DFT results

We ran GGA-PBEsol on rhombohedral Ga2Al2SbAs3 [R3m] (biaxially strained by +4.5% in the (11-20) plane, cell otherwise fixed) and found that its mean NN distance is 2.549 Å, its distance from gallium to the closest atom in its first coordination shell is 2.535 Å and its longest Ga–X distance (X = first-shell neighbor) is 2.682 Å. We ran PW91 on perovskite KTaO3 and found that its mean atomic volume is 13 Å³ per atom. Experiment gives it a volume of 12.69 Å³/atom (298 K, diffraction). When zinc blende GaN [F-43m] is calculated with GGA-PBE, the static k value is 11. As measured, it has a static permittivity of 9.3 (zincblende). When rhombohedral ScInN2 [R-3m] is calculated with GGA-PBEsol, the wavenumber of the lowest-lying optical phonon at the Brillouin zone centre (negative if imaginary) is 133.3 cm^-1, the ε_∞ (isotropic average) is 9.089, the long-wavelength index of refraction (isotropic average) is 3.015 and the birefringence (n_e − n_o) is -0.087. When monoclinic FeCo2NiB4 [Pm] (+2% uniaxial deformation along [010], cell otherwise fixed) is calculated with PET-OMat-S (machine-learned potential), the ΔE vs. the undeformed cell is 3.963 meV per atom and the σ (uniaxial, tension positive) is 7.979 GPa. We ran GGA-PBE on orthorhombic Ga3Al3P5As [Pmm2] and found that its mean atomic volume is 21 Å³ per atom. When 2H-CuGaO2 [P63/mmc] (-0.5% biaxial strain in the (11-20) plane) is calculated with DFT-LDA, the computed energy gap is 1.2 eV. As measured, unstrained CuGaO2 (phase not stated) has an optical gap of 3.6 eV (direct absorption edge, at F and L points). We ran GGA-PBE on willemite-II Si3N4 [I-43d] (biaxial ε_∥ = -0.5%, (111) plane) and found that its wavenumber of the lowest-lying optical phonon at the Brillouin zone centre (negative if imaginary) is 276.1 cm^-1, its ε_∞ (isotropic average) is 4.677, its long-wavelength index of refraction (isotropic average) is 2.163 and its birefringence (n_e − n_o) is 0.007. As measured, unstrained Si3N4 (amorphous) has an electronic permittivity of 3.8 and a refractive index of 2 (at 1060 nm, 298 K).